Simulation summary

## ordered Cs0.25Rb0.25K0.5CdAs (C2/m)
optB86b-vdW results
remark: doubtful: it includes the strain energy of another functional's geometry
formation energy: -0.41 eV atom⁻¹

## strontium tantalum oxide (SrTaO2) (C2/m)
PET-OMat-S (machine-learned potential) results
mean atomic volume: 13.4 Å³/atom

## GeCu3 (P63/mmc)
r2SCAN meta-GGA results
phonon contribution to the basal-plane electrical resistivity at 300 K: 8.069 μΩ-cm
c-axis resistivity due to electron-phonon scattering at 300 K: 6.773 μΩ-cm
electron-phonon coupling parameter: 0.303
electron mean free path λ (300 K): 13.04 nm

## Be4CdTe5 (I-4m2)
HISS results
Debye characteristic temperature from elastic data: 293.3 K

## Au3TaSSe3 (R3m)
r2SCAN meta-GGA results
D_calc: 7.848 g/cm3
average nearest-neighbor distance ⟨dNN⟩: 2.457 Å
length of lattice vector a: 8.450 Å
lattice constant c: 10.68 Å
mean distance d_avg of the 4 nearest atoms from the Au site: 2.571 Å

## MoPd3 (R-3m)
HSE06 hybrid DFT results
mean atomic volume: 14.9 Å³/atom

## Zr-Ag-Al compound Zr2AgAl (Cmmm)
HSE06 hybrid DFT results
mean density of states in a window of roughly ±0.4 eV centred on EF: 0.644 states/eV per atom

## 2H-SiC (P63mc)
SCAN+rVV10 results
mean atomic volume: 10.3 Å³/atom
expt.: volume 10.34 Å³/atom (diffraction)

## Sc4Sb3Se (Pm-3m)
DFT (PBEsol) results
mean density of states in a window of roughly ±0.2 eV centred on EF: 0.299 states/eV per atom
G_VRH: 42.41 GPa
Young's modulus E in the Hill approximation: 107.2 GPa
c11: 177.7 GPa
c12: 24.89 GPa
c44: 27.98 GPa

## cesium lead bromide (CsPbBr3) (Cmcm), under biaxial strain of +2.4% in the (010) plane
r2SCAN meta-GGA results
remark: without LO-TO splitting
highest optical phonon frequency at Γ: 136 cm⁻¹

## YKSTe (R3m)
DFT (PBEsol) results
mean atomic volume: 29.7 Å³/atom

## calcium tantalum oxide (CaTa2O6) (C2/m)
vdW-DF2 results
formation energy: -3.40 eV atom⁻¹

## molybdenum nitride (Mo3N2) (R-3c)
DFT (PBEsol) results
mean atomic volume: 11.1 Å³/atom

## Ca3SSe2 (P-3m1)
DFT-LDA results
harmonic average of the effective mass of holes over crystal directions: 0.426 m_e

## B2AsN (P-4m2), under biaxial strain of +1% in the (001) plane
DFT (PBEsol) results
mean atomic volume: 9.6 Å³/atom

## NiCrF6 (R-3), on the lattice of NiMoF6
r2SCAN meta-GGA results
net magnetic moment μ: 0.00 μB/atom

## chromium gallium carbide (Cr2GaC) (R3m)
DFT-LDA results
remark: doubtful: it includes the strain energy of another functional's geometry
formation energy: -0.17 eV atom⁻¹

## hafnium zirconium carbide (HfZr2C3) (P3m1), under biaxial strain of -0.8% in the (0001) plane
r2SCAN meta-GGA results
theoretical Eg: 0.65 eV

## scandium silver sulfide (ScAgS2) (P-3m1)
BEEF-vdW results
Debye characteristic temperature from elastic data: 210.8 K

## scandium rhodium silicide (ScRhSi) (P-62m)
DFT (PBEsol) results
mean density of states in a window of roughly ±0.2 eV centred on EF: 0.369 states/eV per atom
G_VRH: 88.19 GPa
Young's modulus E in the Hill approximation: 224.7 GPa
c11: 287.2 GPa
c12: 96.90 GPa
c13: 126.9 GPa

## scandium vanadium nitride (Sc3VN4) (Cmmm)
DFT (PBEsol) results
formation energy: -1.83 eV atom⁻¹

## Eu-Zn compound EuZn (P4/mmm)
PET-OMat-S (machine-learned potential) results
mean atomic volume: 26.3 Å³/atom
expt.: EuZn (Pm-3m): volume 27.61 Å³/atom (diffraction)

## hafnium zirconium aluminum nitride (HfZr5Al3N3) (Cm)
DFT (PBEsol) results
formation energy: -1.18 eV atom⁻¹

## manganese vanadium sulfide (MnV2S4) (P-1), in the MnCr2S4 lattice
HSE06 hybrid DFT results
maximum site-projected spin moment: 4.219 Bohr magnetons